Simulation summary

MgZn2S3 (Cmc21) | HISS | computed band gap: 4.32 eV
Na2Nb2Se3Te (Cm, monoclinic) | hybrid DFT (HSE06) | computed band gap: 0.91 eV
InGa4Sb5 (I-4), (100) surface, 4.9 Å film | HISS+SOC | computed band gap: 0.57 eV
Ge2SeTe, free-standing 2D crystal | HSE12 | computed band gap: 0.98 eV
PtCo3Rh2Al6 (Amm2) | hybrid DFT (HSE06) | computed band gap: 0.00 eV
LiTaCoGa(110) slab (F-43m, cubic), slab thickness = 4.1 Å | DFT (r2SCAN) | computed band gap: 0.00 eV
SnGeTe2(010) slab (Cm, monoclinic), slab thickness = 8.6 Å | HISS | computed band gap: 0.93 eV
CoAlGe (P4/nmm, tetragonal) | optB86b-vdW | computed band gap: 0.00 eV
WTaMoRu5 (Cm) | SG4 | computed band gap: 0.00 eV
Pb5CdSe6(010) slab (C2/m, monoclinic), slab thickness = 6.4 Å | optPBE-vdW | computed band gap: 0.00 eV
Au3Ag2In (P-6m2), (11-20) surface, 7.4 Å film | hybrid DFT (HSE06) | computed band gap: 0.00 eV
Ag2HgGeS2Se2 (P1, triclinic) | vdW-DF-cx (remark: doubtful: the gap is so narrow that the bands may be crossed or inverted) | computed band gap: 0.07 eV
MnPd2O6 (P-31m, trigonal) | DFT (LDA) | computed band gap: 0.55 eV
YbCeSe3(110) slab (Cmcm, orthorhombic), slab thickness = 15.2 Å | MS0 (remark: doubtful: so small a gap may close between the k-points; 4f levels left out) | computed band gap: 0.02 eV
TiPd7 (I4/mmm, tetragonal) | optB88-vdW | computed band gap: 0.00 eV
Ag4SiGeS6 (P21) | ωB97X | computed band gap: 7.00 eV
SrPtIn, (001)-oriented slab, roughly 14 angstroms thick, using the ordered phase's crystallographic axes, outermost platinum atoms replaced by copper | hybrid DFT (HSE06) | computed band gap: 0.00 eV
Pt5Ag(100) slab (Cmmm, orthorhombic), slab thickness = 7.9 Å | hybrid DFT (HSE06) | computed band gap: 0.00 eV
SrBiO2Cl (P21/m), (010) surface, 4.2 Å film | r²SCAN+D4 | computed band gap: 3.55 eV; vs experiment: bulk SrBiO2Cl (Cmcm): band gap = 3.5 eV (powder)
CoPt8(100) slab (I4/mmm, tetragonal), slab thickness = 8.2 Å | hybrid DFT (HSE06) | computed band gap: 0.00 eV
SrPb3Zr4Se12 (Pm, monoclinic) | sX-LDA | computed band gap: 1.10 eV
SrCa3Zn2(110) slab (P4mm, tetragonal), slab thickness = 7.9 Å | HISS | computed band gap: 0.00 eV
HfRuSi (Pnma), (010) surface, 8.1 Å film | vdW-DF-cx | computed band gap: 0.00 eV
RhAsS(010) slab (Pca21, orthorhombic), slab thickness = 11.5 Å | TASK | computed band gap: 0.63 eV; vs experiment: bulk RhAsS (phase not stated): band gap = 1.2 eV
Cd3Se2Te(010) slab (Cc, monoclinic), slab thickness = 7.6 Å | HISS | computed band gap: 2.43 eV
Sc2PdGa3 (P63/mmc, hexagonal) | hybrid DFT (HSE06) | computed band gap: 0.00 eV
TiAlV2C4 (C2/m, monoclinic) | HSEsol | computed band gap: 0.00 eV
V8Co(110) slab (I4/mmm, tetragonal), slab thickness = 18.5 Å | hybrid DFT (HSE06) | computed band gap: 0.00 eV
V8Ir (I4/mmm), (110) surface, 18.8 Å film | optPBE-vdW | computed band gap: 0.00 eV
Ir2Si (Fm-3m), (111) surface, 12.9 Å film | HSEsol | computed band gap: 0.00 eV
HfCo2Al5 (I4/mmm, tetragonal) | hybrid DFT (HSE06) | computed band gap: 0.00 eV
Zr3CoGe2(001) slab (Pnma, orthorhombic), slab thickness = 10.4 Å | hybrid DFT (HSE06) | computed band gap: 0.00 eV